crystal	space group	system	method	remark	result	lab value
Ca3MgAs2N6	P1	-	PBEsol	-	mean electronic dielectric constant ε∞ 5.031; directionally averaged long-wavelength refractive index 2.243	-
ZnIn₂S₂TeSe	P1	-	PBEsol	doubtful	mean electronic dielectric constant ε∞ 8.036; directionally averaged long-wavelength refractive index 2.835	-
SrBi₂Al₂O₇	R32	-	PBEsol	-	mean electronic dielectric constant ε∞ 3.724; directionally averaged long-wavelength refractive index 1.930; refractive index difference ne − no -0.156	-
Sr₄Mg₂Sb₃As	Cm	-	r2SCAN	-	mean electronic dielectric constant ε∞ 8.118; directionally averaged long-wavelength refractive index 2.849	-
RbBrCl₂	P6₃/mmc	-	PBEsol	-	mean electronic dielectric constant ε∞ 2.497; directionally averaged long-wavelength refractive index 1.580; refractive index difference ne − no 0.498	-
K₂MgGeSe₃S	Cm	-	PBEsol	-	mean electronic dielectric constant ε∞ 5.218; directionally averaged long-wavelength refractive index 2.284	-
Hf₃TiO₈	C2/m	-	AK13	-	mean electronic dielectric constant ε∞ 4.805; directionally averaged long-wavelength refractive index 2.192	-
Mg₂CdZnO₄	P-4m2	[001] axis strained uniaxially by +1%	r²SCAN+D3(BJ)-ATM	-	mean electronic dielectric constant ε∞ 3.694; directionally averaged long-wavelength refractive index 1.922	-
cubic spinel zinc germanate	Fd-3m	-	LDA	-	mean electronic dielectric constant ε∞ 4.527; directionally averaged long-wavelength refractive index 2.128; refractive index difference ne − no 0.000	Zn2GeO4 (R-3): refractive index 1.769 (at 589 nm, middle principal value)
Ag₄Au₂TaNbSe₈	P-4m2	-	r2SCAN	-	mean electronic dielectric constant ε∞ 5.796; directionally averaged long-wavelength refractive index 2.408	-
InGa3S2Te4	P1	-	PBEsol	doubtful	mean electronic dielectric constant ε∞ 9.090; directionally averaged long-wavelength refractive index 3.015	-
LiCuAl₂Te₄	I-4	-	r²SCAN+D4	-	mean electronic dielectric constant ε∞ 7.030; directionally averaged long-wavelength refractive index 2.651; refractive index difference ne − no -0.002	-
KC₂N₂Br	C2/m	-	PBEsol	-	mean electronic dielectric constant ε∞ 2.405; directionally averaged long-wavelength refractive index 1.551	-
CsBaAs	P4/nmm	-	HLE16	-	mean electronic dielectric constant ε∞ 4.832; directionally averaged long-wavelength refractive index 2.198	-
Al₈P₃As₄Sb	Pm	-	PBEsol	doubtful	mean electronic dielectric constant ε∞ 9.430; directionally averaged long-wavelength refractive index 3.071	-
BeZn3Se4	Pm	-	r²SCAN+D3(BJ)-ATM	-	mean electronic dielectric constant ε∞ 6.108; directionally averaged long-wavelength refractive index 2.471	-
CsRbO₂	C222₁	-	GAM	-	mean electronic dielectric constant ε∞ 3.009; directionally averaged long-wavelength refractive index 1.735	-
SnPbHf2O6	R3m	-	r2SCAN	-	mean electronic dielectric constant ε∞ 5.250; directionally averaged long-wavelength refractive index 2.291	-
Ba₃Ca₃Bi₂SbH₃	R32	-	PBEsol	doubtful	mean electronic dielectric constant ε∞ 9.369; directionally averaged long-wavelength refractive index 3.061	-
Mg₂Ge₃O₈	C2/m	-	r2SCAN	-	mean electronic dielectric constant ε∞ 3.284; directionally averaged long-wavelength refractive index 1.812	-
ScMoN₃	Ama2	-	PBEsol	doubtful	mean electronic dielectric constant ε∞ 10.16; isotropic average of the lattice thermal conductivity tensor at 300 K 4.222 W/(m·K); isotropic average of the lattice thermal conductivity tensor at 300 K in the absence of isotopic disorder 4.242 W/(m·K); directionally averaged long-wavelength refractive index 3.188	-
Na₃AlP₂	Ibam	-	PBEsol	-	mean electronic dielectric constant ε∞ 6.647; directionally averaged long-wavelength refractive index 2.578	-
BaZrSb₂O₈	P-3m1	-	HLE16	-	mean electronic dielectric constant ε∞ 3.138; directionally averaged long-wavelength refractive index 1.772; refractive index difference ne − no -0.040	-
bismuth sodium titanate	Imm2	-	PBEsol	-	mean electronic dielectric constant ε∞ 7.299; directionally averaged long-wavelength refractive index 2.702	NaBiTi2O6 (alloy, R3c): refractive index 2.321 (film, transmission fringes)
Cs2TaOI4Br	I4mm	-	r2SCAN	-	mean electronic dielectric constant ε∞ 3.558; directionally averaged long-wavelength refractive index 1.886	-
Ca₄SeSF₄	C2/m	-	PBEsol	-	mean electronic dielectric constant ε∞ 3.588; directionally averaged long-wavelength refractive index 1.894	-
HgAlSI	P3m1	-	PBEsol	doubtful: differences from other cells or methods may come from unequal k-meshes, smearings or other settings	mean electronic dielectric constant ε∞ 6.072	-
hafnium silicate	Pnc2	in the SiGeO₄ lattice	r2SCAN	-	mean electronic dielectric constant ε∞ 4.043; directionally averaged long-wavelength refractive index 2.011	unstrained HfSiO4 (phase not stated): electronic permittivity 3.8
K₂YScTe₄	P2/m	-	PBEsol+D3(BJ)-ATM	doubtful	mean electronic dielectric constant ε∞ 8.002; directionally averaged long-wavelength refractive index 2.829	-
MgCd2Se3	Cc	-	PBEsol	doubtful	mean electronic dielectric constant ε∞ 6.468; directionally averaged long-wavelength refractive index 2.543	-
GaAl4BAs6	Cm	-	PBEsol	doubtful	mean electronic dielectric constant ε∞ 11.05; directionally averaged long-wavelength refractive index 3.324	-
BaCu₂TiTe₃Se	P1	-	r²SCAN+D3(BJ)-ATM	doubtful	mean electronic dielectric constant ε∞ 9.507; directionally averaged long-wavelength refractive index 3.083	-